Simulation summary

## chalcopyrite ZnSiAs2 (I-42d)
G0W0@r2SCAN (with r2SCAN's spin-orbit coupling added) results
computed lowest direct G₀W₀ quasiparticle gap including SOC: 1.86 eV
computed G0W0+SOC direct–fundamental gap difference: 0.00 eV

## tetragonal Cs1 Fe1 Se2 (No. 119)
r2SCAN+rVV10 results
V/N: 29 Å³ per atom

## rhombohedral F6 Ta1 Tl1 (No. 148)
DFT (r2SCAN) results
E_form: -3.2 eV atom⁻¹

## orthorhombic As1 Be1 Ni4 (No. 26)
DFT (r2SCAN) results
crystal density: 8.36 g/cm3
formation energy with respect to competing phases: 44 meV atom⁻¹
atomization energy per atom: 4.45 eV atom⁻¹
DOS at the Fermi level: 0.31 per eV per atom

## tetragonal F6 K1 Ru1 Tl1 (No. 119)
DFT (r2SCAN) results
magnetic moment per atom: 0.0 μB/atom

## monoclinic As4 K2 Mn3 Sn1 (No. 8)
r2SCAN+rVV10 results
E_form: -0.5 eV atom⁻¹

## hexagonal Al1 Li1 (No. 194)
DFT-PBE results
magnetic moment per atom: 0.0 μB/atom

## orthorhombic Ga1 H2 Na1 (No. 62)
DFT (r2SCAN) results
magnetic moment per atom: 0.0 μB/atom

## monoclinic F6 Na3 Ni1 (No. 14)
r2SCAN+U results
V/N: 12 Å³ per atom
observed: volume 12.11 Å³/atom (diffraction)

## cubic Ag3 As1 Se4 (No. 217)
hybrid DFT (HSE06) results
computed Eg (direct): 0.62 eV

## cubic Ru2 Y1 (No. 227), non-spin-polarized
DFT (r2SCAN) results
B0: 179 GPa

## rhombohedral La1 O2 Tl1 (No. 166)
r2SCAN+rVV10 results
magnetic moment per atom: 0.0 μB/atom